Within PBEsol, Na₂MgTiTe₄ [No. 10] (remark: without LO-TO splitting) is found to have a highest Γ-point phonon frequency of 245 cm⁻¹.
Within SevenNet-0 (machine-learned potential), LaLuCu₂O₂Se₂ [No. 99] (remark: without LO-TO splitting) is found to have a highest Γ-point phonon frequency of 466 cm⁻¹.
Nb₆AlBi [No. 200] was studied in r2SCAN (remark: without LO-TO splitting), where its highest Γ-point phonon frequency equals 268 cm⁻¹.
Within r2SCAN, NbTi₅C₆ [No. 164] ([0001] axis strained by +3%, remaining dimensions unchanged) (remark: without LO-TO splitting) is found to have a highest Γ-point phonon frequency of 707 cm⁻¹.
ScPtGa [No. 194] (cell parameters taken from TiPtGa) was studied in PBEsol (remark: without LO-TO splitting), where its highest Γ-point phonon frequency equals 311 cm⁻¹.
TiWAl [No. 63] was studied in PET-OMat-S (machine-learned potential) (remark: without LO-TO splitting), where its highest Γ-point phonon frequency equals 351 cm⁻¹.
MnFe2Co3 [P4/mmm] was studied in MEAM (force field) (remark: without LO-TO splitting), where its highest Γ-point phonon frequency equals 288 cm⁻¹.
Within PET-OMAD-S (machine-learned potential), BeCd₃S₂Se₂ [No. 160] (remark: without LO-TO splitting) is found to have a highest Γ-point phonon frequency of 583 cm⁻¹.
LaNiO₂ [No. 123] (biaxially strained by -0.8% in the (001) plane) was studied in PET-OMat-S (machine-learned potential) (remark: without LO-TO splitting), where its highest Γ-point phonon frequency equals 553 cm⁻¹.
Within PBEsol, Tl₃OI [No. 221] (remark: without LO-TO splitting) is found to have a highest Γ-point phonon frequency of 57 cm⁻¹.
Within HSE06, Ba₄O₃ [No. 215] (biaxially strained by +2.4% in the (111) plane) (remark: without LO-TO splitting) is found to have a highest Γ-point phonon frequency of 320 cm⁻¹.
Within PBEsol, HgZn₅Se₂Te₄ [No. 156] (remark: without LO-TO splitting) is found to have a highest Γ-point phonon frequency of 227 cm⁻¹.
Zr₄Ta₄ZnAu₃ [No. 107] was studied in PBEsol (remark: without LO-TO splitting), where its highest Γ-point phonon frequency equals 204 cm⁻¹.
Within PET-MAD-S 1.6 (machine-learned potential), W₃VCN [No. 44] (biaxially strained by -3% in the (010) plane) (remark: without LO-TO splitting) is found to have a highest Γ-point phonon frequency of 818 cm⁻¹.
MgAg₂GeSe₄ [No. 121] (cell parameters taken from MgAg₂SnSe₄) was studied in r2SCAN (remark: without LO-TO splitting), where its highest Γ-point phonon frequency equals 271 cm⁻¹.
Sc6Sn2SiTe3 [C2/m] (at 0.5 GPa) was studied in PBEsol (remark: without LO-TO splitting), where its highest Γ-point phonon frequency equals 308 cm⁻¹.
Within r2SCAN, Cs2SrMg2S4 [C2/m] (+1.6% biaxial strain in the (001) plane) (remark: without LO-TO splitting) is found to have a highest Γ-point phonon frequency of 384 cm⁻¹.
In experiments on ZrGeO4 (I41/a), the highest zone-centre phonon is 802 cm⁻¹ (powder, Raman spectroscopy). zirconium orthogermanate [No. 119] was studied in PET-OMat-S+D3(BJ) (machine-learned potential) (remark: without LO-TO splitting), where its highest Γ-point phonon frequency equals 711 cm⁻¹.
BaCaZn [I4mm] was studied in PBEsol (remark: without LO-TO splitting), where its highest Γ-point phonon frequency equals 145 cm⁻¹.
Within optB88-vdW, kotulskite (palladium monotelluride) (remark: without LO-TO splitting) is found to have a highest Γ-point phonon frequency of 155 cm⁻¹.
Within PBEsol, AlPN₂ [No. 115] (remark: without LO-TO splitting) is found to have a highest Γ-point phonon frequency of 579 cm⁻¹.
Within r2SCAN, GaAl₄BP₆ [No. 8] (remark: without LO-TO splitting) is found to have a highest Γ-point phonon frequency of 655 cm⁻¹.
Within PBEsol, CaNiC [No. 131] (cell parameters taken from CaNiN) (remark: without LO-TO splitting) is found to have a highest Γ-point phonon frequency of 929 cm⁻¹.
When PbO2 (P42/mnm) at ambient pressure is measured, the highest zone-centre phonon is 653 cm⁻¹ (Raman). PbO2 [Pnnm] (at 4.5 GPa) was studied in r2SCAN (remark: without LO-TO splitting), where its highest Γ-point phonon frequency equals 670 cm⁻¹.